| Compound | Space group | Case | lab value | Functional | Remark | Result |
|---|---|---|---|---|---|---|
| Ti3Nb2Ru5 | P4/mmm | - | - | PET-OMat-S (machine-learned potential) | - | second-order elastic constant C44 86.16 GPa; VRH Poisson's ratio 0.323; longitudinal acoustic velocity (polycrystalline average) 6.011 km s⁻¹; S-wave velocity of the polycrystalline material 3.075 km s⁻¹; Debye temperature derived from elastic moduli 414.3 K |
| K2SBr3Cl3 | Fmm2 | - | - | r²SCAN | - | formation energy -1.08 eV/atom |
| ScPd2In2 | P-3m1 | (0001) surface, 10.9 Å slab | - | WC | - | work function Φ 4.11 eV |
| Nb6WPt | I4/mmm | neutral Nb-on-Pt antisite defect, supercell of 32 atoms | - | HSE | - | mean density of states in a window of roughly ±0.4 eV centred on E_F 0.653 states/eV per atom |
| RbY2TlS4 | P-6m2 | (11-20) surface, 8.0 Å slab | - | HISS | - | calculated E_g (direct) 3.493 eV |
| MgCoO3 | R-3 | (0001) surface, 13.5 Å film | - | HSE03 | - | calculated VBM–CBM gap 1.26 eV |
| HfNbNiGe2 | C2/m | - | - | HSE12s | - | mean density of states in a window of roughly ±0.4 eV centred on E_F 0.379 states/eV per atom |
| Ir2CoZn | I-4m2 | (100) surface, 7.4 Å slab | - | HSE12s | doubtful | work function Φ 4.62 eV |
| Mg9Si5 | P6_3/m | Li-on-Si substitution (site 2 of 3), 1 in every 10 substituted | - | HSE | - | substitutional energy 1.15 eV |
| TiMoN2 | P-3m1 | (10-10) surface, 7.4 Å slab | - | r²SCAN | - | work function Φ 4.28 eV |
| Sr3Ca3Ga4P8 | C2 | - | - | HSE | - | average distance between Sr and its 6 nearest neighbours 3.098 Å; average distance between Ca and its 6 nearest neighbours 3.057 Å |
| Pd3Au3Ga2 | P-62m | Li-on-Pd substitution, 1 in every 9 substituted | - | r²SCAN | - | unit cell dimension a 6.953 Å; cell parameter along the c axis 3.009 Å; doped-site bond distance d_avg, averaged over the 12 nearest neighbours 2.799 Å; volume change per atom -0.170 % |
| TiMo3S2Se6 | P3m1 | - | - | BEEF-vdW | - | mean density of states in a window of roughly ±0.4 eV centred on E_F 0.174 states/eV per atom |
| tetragonal lanthanum vanadate | I4_1/amd | - | LaVO4 (monoclinic monazite, P21/c): band gap = 3.5 eV (powder) | DSH | - | calculated width of the largest electronic gap close to E_F 6.173 eV; calculated electronic gap between occupied and empty levels 6.173 eV |
| BaMg2As2O8 | R-3 | W-on-As substitution, 1 in every 8 substituted | - | GGA-PBEsol | doubtful: the cell isn't fully relaxed | M_tot per cell 0.333 μB; highest spin magnetic moment among all atomic sites 0.128 μB |
| NiAu4Sn10 | R-3m | (0001) surface, 19.9 Å film | - | r²SCAN | - | mean density of states in a window of roughly ±0.2 eV centred on E_F 0.433 states/eV per atom |
| Au5Ag3In6Sn2 | Pmm2 | neutral In vacancy (site 2 of 4), 32-atom cell | - | r²SCAN | - | average nearest-neighbor outward relaxation at the defect site -0.110 Å; maximum change in position of a host atom 0.261 Å |
| rock-salt silver fluoride | Fm-3m | (001) surface, 12.2 Å slab | - | r²SCAN | - | valence band maximum below the vacuum level 5.51 eV |
| CsMnVCl6 | P312 | (11-20) surface, 6.3 Å film | - | HSE | - | highest spin magnetic moment among all atomic sites 4.452 μB |
| RbLiGeF6 | P312 | - | - | PBEsol+D3 | - | calculated E_g (direct) 6.395 eV |
| RhAg2F8 | C2/m | - | - | r²SCAN | doubtful: it relaxed to a cell whose proportions differ from the given one's by over 8%; without LO-TO splitting | highest phonon wavenumber at q = 0 (without LO–TO splitting) 602 cm-1 |
| rhombohedral bismuth ferrite | R3c | Ta-on-Bi substitution, 1 in every 8 substituted | - | r²SCAN | - | unit cell dimension a 5.546 Å; doped-site bond distance d_avg, averaged over the 6 nearest neighbours 2.030 Å; volume change per atom -0.509 % |
| Ti2Pt2Pd | P4/mbm | neutral interstitial H atom, supercell of 30 atoms | - | r2SCAN+SOC | - | mean density of states in a window of roughly ±0.4 eV centred on E_F 0.627 states/eV per atom |
| MgZn3O4 | Pmc2_1 | N-on-O substitution (site 3 of 4), 1 in every 16 substituted | MgZn3O4 (alloy, P63mc): band gap = 3.83 eV (film, optical absorption) | GGA-PBEsol | doubtful: the moment doesn't fit the electron count, so bands are partly filled on this k-mesh | calculated width of the largest electronic gap close to E_F 0.867 eV; calculated electronic gap between occupied and empty levels 0.000 eV |
| In4P3As | Pm | - | - | HSE | - | calculated width of the largest electronic gap close to E_F 1.125 eV; calculated electronic gap between occupied and empty levels 1.125 eV |
| tetragonal perovskite barium titanate | - | Mg-on-Ti substitution, Mg doping level: 12.5% | - | DD-r2SCANH | doubtful | M_tot per cell 0.500 μB; highest spin magnetic moment among all atomic sites 0.085 μB |
| Ti3SiCN | P-3m1 | O substituting for C, 1 in 8 | - | SevenNet-l3i5 (machine-learned potential) | - | substitutional energy -2.98 eV |
| Sr2YAsO6 | R-3 | neutral O-site vacancy, supercell of 30 atoms | - | r²SCAN | - | maximum change in position of a host atom 0.409 Å |
| Pb3S2Br2 | C2/m | (001) surface, 7.6 Å slab | - | HSE | - | avg. NN distance r_NN 2.823 Å; slab thickness between the outermost nuclei 5.507 Å; shortest interatomic distance 2.679 Å |
| Nb4W3 | - | (0001) film, about 13 Å thick ({111} on the underlying cubic axes) | - | vdW-DF-cx | doubtful | mean density of states in a window of roughly ±0.2 eV centred on E_F 0.794 states/eV per atom |
| Cs2CuAuBr6 | I4/mmm | - | - | PET-OMAD-S+D3(BJ) (machine-learned potential) | without LO-TO splitting | highest phonon wavenumber at q = 0 (without LO–TO splitting) 292 cm-1 |
| CdHgTe2 | Pm | Ga substituting for Hg (site 1 of 3), 1 in 6 | - | r²SCAN | - | unit cell dimension a 8.038 Å; length of lattice vector b 4.666 Å; cell parameter along the c axis 11.30 Å; doped-site bond distance d_avg, averaged over the 4 nearest neighbours 2.738 Å; volume change per atom -0.189 % |